DFT results

## C1 Ge8 Si1 (space group #44)
r2SCAN+rVV10 results
volume per atom: 20.1 A^3/atom

## TiHfCN (space group Cm), +1.5% uniaxial strain along [010]
GGA-PBEsol results
volume per atom: 10.8 A^3/atom

## 1T-SnSSe, (0001) in-plane biaxial strain of +1.5%
HSE06@PBE results
theoretical bandgap energy: 1.31 eV
experiment: SnSSe (alloy, P-3m1): band gap 1.59 eV (nanostructure, diffuse reflectance)

## CdIn2SiO6 (space group P-6m2)
GGA-PBEsol results
heat of formation: -1.59 eV per atom

## Sn2Pb3CGe4 (space group Imm2)
PET-OMAD-S (machine-learned potential) results
Voigt–Reuss–Hill shear modulus: 21.32 GPa
Young's modulus E in the Hill approximation: 56.03 GPa
Hill-averaged Poisson ratio: 0.314
longitudinal wave speed c_L in a polycrystal: 3.341 km/s
transverse acoustic velocity v_T in polycrystalline form: 1.739 km/s
Debye characteristic temperature from elastic data: 192.2 K

## Ge3 Ir5 Ni1 Si3 (space group #44)
DFT-LDA results
theoretical bandgap energy: 0.00 eV

## BiGe2InTe5 (space group P3m1)
HSEsol results
theoretical bandgap energy: 0.47 eV

## zinc-blende CuCl, under uniaxial strain of -2% in the [001] direction
GLLB-SC results
theoretical min. direct gap: 2.563 eV
experiment: unstrained CuCl (F-43m): band gap 3.4 eV